DFT results

We ran DFT (PBEsol) on Co3Rh3Ir3V2Ta (P-1, #2) and found that its bulk modulus B0 is 303 GPa.
We ran DFT (r2SCAN) on a neutral vacant Ag site in ZnCu2AgSc4 (R-3m, #166) (32-atom supercell, elemental reference states) and found that its defect formation enthalpy ΔHf is 1.15 eV.
We ran DFT (PBEsol) on Sr6N2OF3 (C2/m, #12) (remark: without LO-TO splitting) and found that its maximum zone-center phonon frequency (no LO-TO splitting) is 383 cm^-1.
We ran DFT (r2SCAN) on a (1 0 0) slab of Ga2In3P5 (I-4m2, #119) (t_film = 8.0 Å) and found that its valence band maximum below the vacuum level is 5.41 eV.
We ran DFT (PBEsol) on Sr substituting for K (6-fold site) in NaK2BP2 (C2/m, #12) (sublattice concentration 1/12) (remark: doubtful: the moment doesn't fit the electron count, so bands are partly filled on this k-mesh) and found that its computed widest DOS gap near the Fermi level EF is 1.738 eV and its computed energy gap between occupied and unoccupied states is 0.000 eV.
When Ni5MnSb (P4/mmm, #123) is calculated with DFT (PBEsol), the density of states within about 0.4 eV of the Fermi energy is 0.924 states/eV per atom, the spin polarisation of the electronic states near the Fermi level is 26.45 % and the maximum site-projected spin moment is 3.140 Bohr magnetons.
When the (101) surface of PdAuIn4 (P4/mmm) (3.7 Å film) is calculated with DFT (PBEsol), the work function is 4.04 eV.
When the (10-10) surface of ZrTaCSn (P-3m1) (11.4 Å film) is calculated with r2SCAN+D3(BJ), the computed VBM–CBM gap is 0.00 eV.
We ran MACE-MPA-0 (machine-learned potential) on Y3CoTe (P21/m) and found that its volume per atom is 26.1 Å³/atom.
We ran PET-OMat-S (machine-learned potential) on Al2Ag2Ba (P4/nmm, #129) and found that its lowest optical phonon frequency at Γ (imaginary shown as negative) is 44.12 cm^-1.
When Nb substituting for V in V4Al5 (I4/mmm) (1 in 12) is calculated with DFT (PBEsol), the density of states within about 0.4 eV of the Fermi energy is 0.717 states/eV per atom.
We ran AM05 on Cu substituting for Ir in Ti4IrAu (P4/mmm) (1 in 4) and found that its density of states within about 0.4 eV of the Fermi energy is 0.661 states/eV per atom.
We ran hybrid DFT (HSE06) on Ru substituting for Si in orthorhombic SiS2 (sublattice concentration 1/16) (remark: doubtful: it includes the strain energy of another functional's geometry) and found that its substitution energy is 2.69 eV.
We ran MACE-MPA-0 (machine-learned potential) on AlCoMn (P4/nmm, #129) and found that its volume per atom is 11.5 Å³/atom.
As measured, Nb (Im-3m) has a = 3.295 Å (bcc). When bcc Nb is calculated with DFT (PBEsol), the length of lattice vector a is 3.273 Å.
Experimentally, TiSb (P63/mmc) has a formation enthalpy of -126.6 kJ/mol (powder, 298 K, high-temperature direct synthesis calorimetry). When TiSb (P213, #198) is calculated with MS-PBEl (remark: doubtful: it includes the strain energy of another functional's geometry), the heat of formation is -0.56 eV/atom.
When RhBi2 (P21/c) is calculated with hybrid DFT (HSE06), the density of states within about 0.4 eV of the Fermi energy is 0.240 states/eV per atom.
When Ge substituting for C (site 7 of 8) in W3Si5C8 (Pm, #6) (sublattice concentration 1/16) is calculated with DFT (PBEsol), the substitution energy is 1.55 eV.
We ran rSCAN on Pt substituting for Ag in AgPd3Ti2 (P4mm, #99) (sublattice concentration 1/4) and found that its density of states within about 0.4 eV of the Fermi energy is 0.507 states/eV per atom.
We ran DFT (PBEsol) on a (11-20) slab of Hf2S (P-3m1, #164) (t_film = 6.8 Å) and found that its density of states within about 0.2 eV of the Fermi energy is 0.803 states/eV per atom.
We ran DFT (PBEsol) on CsRbPdSe2 (Imm2) and found that its electron effective mass m* is 0.74 m0.
When Sc2Y2CSb2 (I4/mmm, #139) is calculated with DFT (r2SCAN), the length of lattice vector a is 4.490 Å and the lattice constant c is 15.69 Å.
We ran DFT (r2SCAN) on Mo4W2NbTa2 (C2/m, #12) and found that its length of lattice vector a is 13.66 Å, its unit-cell parameter b is 3.196 Å, its lattice constant c is 7.144 Å, its mass per unit volume is 13.55 g/cm3, its mean NN distance is 2.733 Å and its lattice parameter β (conventional cell) is 108.5 °.
We ran DFT (r2SCAN) on a (10-11) slab of Co6HfSi6 (P6/mmm, #191) (t_film = 11.0 Å) and found that its surface formation energy is 2.19 J/m^2.
We ran PBEsol+SOC on P substituting for O in Li2O (P42/mnm, #136) (sublattice concentration 1/8) (remark: doubtful: the moment doesn't fit the electron count, so bands are partly filled on this k-mesh) and found that its total magnetic moment per cell is 0.647 Bohr magnetons, its maximum site-projected spin moment is 0.207 Bohr magnetons and its maximum absolute local orbital moment is 0.001 Bohr magnetons.
We ran HSE12s on Co3Ru3W2 (P-6m2, #187) and found that its density of states within about 0.4 eV of the Fermi energy is 0.404 states/eV per atom.
We ran DFT (r2SCAN) on a slab model of the (110) surface of AlCoFe4 (~8 Å thick, outermost Al replaced by In) and found that its density of states within about 0.2 eV of the Fermi energy is 0.559 states/eV per atom, its spin polarisation of the electronic states near the Fermi level is -36.04 % and its maximum site-projected spin moment is 2.983 Bohr magnetons.
When a (1 0 0) slab of SnZnY2 (P21/m, #11) (t_film = 11.2 Å) is calculated with DFT-LDA, the density of states within about 0.2 eV of the Fermi energy is 1.180 states/eV per atom.
We ran PET-OMat-S (machine-learned potential) on Zr2IrZn (P21/m) and found that its heat of formation is -0.63 eV/atom.
When Sn7Cu4Ni2Sb (Pm, #6) is calculated with DFT (PBEsol), the volume per atom is 19.2 Å³/atom.
When a neutral vacant Se site in ScYAsSe (R3m, #160) (52-atom supercell, elemental reference states) is calculated with DFT-LDA (remark: doubtful: it includes the strain energy of another functional's geometry), the defect formation enthalpy ΔHf is 4.69 eV.
Measurements on ZrTe (P-6m2) find a volume of 23.68 Å³/atom (diffraction). We ran rVV10 on ZrTe (P4/nmm, #129) and found that its volume per atom is 26.3 Å³/atom.